Simulation summary

[SevenNet-l3i5 (machine-learned potential)] Al1 Au1 Nb1 (space group P6_3/mmc, #194) (remark: without LO-TO splitting): highest-frequency Γ mode without LO–TO splitting = 266 cm^-1
[PBE0] C2 Ge1 Si1 (space group P-4m2, #115), +1.2% biaxial strain in the (001) plane: computed band-gap energy = 3.30 eV
[WC] Na2PtS2 (space group Immm): lowest zone-center optical phonon frequency (negative if imaginary) = 91.43 cm^-1
[r2SCAN] As6 Ga1 In5 (space group P31m, #157): computed smallest direct gap = 0.191 eV
[PBEsol] Ba1 Zn1 (space group P4/mmm, #123): resistivity ρ at 300 K = 23.8 μΩ-cm
[r2SCAN] As1 Cd2 P3 Sn2 (space group C2, #5): volume per atom = 26.2 Å³ per atom
[HSE06] Mo1 Pd3 (space group R-3m, #166), +6.75% shear strain between [1-100] and [11-20]: lowest zone-center optical phonon frequency (negative if imaginary) = 64.78 cm^-1
[PBEsol] Al1 Ti3 Zn2 (space group Cmmm, #65): DOS near E_F (about ±0.2 eV) = 0.976 states/eV per atom, Voigt–Reuss–Hill shear modulus = 50.75 GPa, polycrystalline Young's modulus (Hill) = 133.6 GPa, Poisson's ratio from the Hill-averaged bulk and shear moduli = 0.316, longitudinal wave speed c_L in a polycrystal = 5.848 km s⁻¹, S-wave velocity of the polycrystalline material = 3.033 km s⁻¹
[HSE06+D3] BaOCl (space group C2/m) (remark: without LO-TO splitting): highest-frequency Γ mode without LO–TO splitting = 892 cm^-1
[PBEsol+SOC] Fe1 Mn2 Pt1 (space group P4/mmm, #123) (remark: doubtful): net magnetization = 0.45 μ_B/atom
[r2SCAN+D3(BJ)] cinnabar (HgS) (space group P3_221, #154), +2% biaxial strain in the (0001) plane: c-axis length = 9.435 Å, density ρ = 7.787 g/cc, mean nearest-neighbour distance = 2.382 Å, minimum first-shell coordination distance d_min of S = 2.382 Å, largest S–ligand distance in the first coordination shell = 2.382 Å, relative change in the (0001) interplanar spacing = -1.262 %; vs observed: unstrained HgS (P3221): a = 4.145, c = 9.496 Å; unstrained HgS (cinnabar, P3121): density = 8.1 g/cm³
[HSE06] Ba3 Ca3 O18 Sr2 Ta4 (space group P-6, #174) (remark: doubtful: it includes the strain energy of another functional's geometry): mixing enthalpy with respect to P63/m Ba3SrTa2O9 and P63/m Ca3SrTa2O9 = 32.15 meV/atom
[PBEsol] Ba3 Ca2 S6 Sn1 (space group C2, #5): static dielectric constant κ = 21.3
[optB88-vdW] Ag2CdSnSe4 (space group I-42m), +4.5% biaxial strain in the (110) plane: volume per atom = 30.7 Å³ per atom
[PBEsol] Li1 S1 (space group P-1, #2): lowest zone-center optical phonon frequency (negative if imaginary) = 175.3 cm^-1, average ε_∞ = 6.055, directionally averaged long-wavelength refractive index = 2.461
[SevenNet-0 (machine-learned potential)] Cu2 Ta1 Ti3 V2 (space group Pmm2, #25): Voigt–Reuss–Hill shear modulus = 36.88 GPa, polycrystalline Young's modulus (Hill) = 102.0 GPa, ω_max(Γ) of the simulation cell = 289.9 cm^-1, mixing enthalpy with respect to P42/mmc Ti2VCu and P42/mmc Ta2VCu = -5.272 meV/atom, Poisson's ratio from the Hill-averaged bulk and shear moduli = 0.383, longitudinal wave speed c_L in a polycrystal = 5.034 km s⁻¹